DFT results

We ran DFT-r2SCAN on Au$_{2}$GeHgS$_{4}$ [I$\bar{4}$2m] (in the unit cell of Ag$_{2}$HgGeS$_{4}$) and found that its theoretical E$_{g}$ is 0.0 eV.
We ran DFT-HSE06 on Ba$_{2}$HfSSeTe$_{2}$ [Immm] ((010) biaxial strain, ε = -0.8%) and found that its theoretical E$_{g}$ is 0.8 eV.
When Cd$_{3}$O$_{6}$Y$_{2}$ [R3m] is calculated with MACE-MPA-0 (machine-learned potential) (remark: without LO-TO splitting), the highest Γ-point phonon frequency is 549 cm-1.
When C$_{2}$GeSi$_{4}$ [R3m] ((0001) biaxial strain, ε = +1.5%) is calculated with DFT-PBEsol (remark: doubtful), the energy relative to the unstrained structure is 2.341 meV per atom.
When Ba$_{4}$H$_{10}$Sn [I4/m] is calculated with DFT-HSE06, the theoretical E$_{g}$ is 1.9 eV.
We ran N12 on La2Ir4GeSi3 [P-4m2] and found that its formation enthalpy is -1.1 eV per atom.
We ran DFT (LDA) on Cl$_{6}$CuMnTl$_{2}$ [C2/m] (parallel spin configuration) and found that its total magnetic moment per atom is 0.4 μ_B/atom.
We ran MS0 on Ba$_{2}$In$_{7}$Pd [P$\bar{4}$m2] (remark: doubtful: it includes the strain energy of another functional's geometry) and found that its formation enthalpy is -0.5 eV per atom.
When CoP$_{2}$SrV [I$\bar{4}$m2] is calculated with DFT-r2SCAN (remark: doubtful), the formation enthalpy is -0.9 eV per atom.
When Rb2Se5 [C2/m] is calculated with B1WC, the mean atomic volume is 30 Å³ per atom. In the lab, Rb2Se5 (P212121) shows a volume of 32.22 Å³/atom (diffraction).
We ran mBEEF on CrGa [Fd-3m] and found that its mean atomic volume is 15 Å³ per atom. When CrGa (R-3m) is measured, the volume is 13.78 Å³/atom (diffraction).
When NaCaLuH6 [P-6] (+0.8% biaxial strain in the (11-20) plane) is calculated with MN15, the theoretical E$_{g}$ is 5.9 eV.
When C$_{5}$H$_{5}$N$_{3}$O [P$\bar{1}$] (pressure: 4 GPa) is calculated with r2SCAN+D3(BJ), the lowest zone-center optical phonon frequency (negative if imaginary) is 63.43 cm-1.
When CrLiO$_{2}$ [C2/m] ((001) in-plane biaxial strain of +1.5%, no out-of-plane cell relaxation) is calculated with DFT-PBEsol, the average nearest-neighbor distance is 2.017 Å, the shortest center-to-vertex distance in the O coordination polyhedron is 1.994 Å and the distance from oxygen to the furthest atom in its first coordination sphere is 2.148 Å.
We ran DFT-PBEsol on In5BAs6 [Pm] (+2% biaxial strain in the (001) plane) and found that its mean atomic volume is 26 Å³ per atom.
We ran SG4 on CuIn$_{3}$S$_{2}$Sb$_{2}$ [P$\bar{4}$m2] and found that its formation enthalpy is -0.1 eV per atom.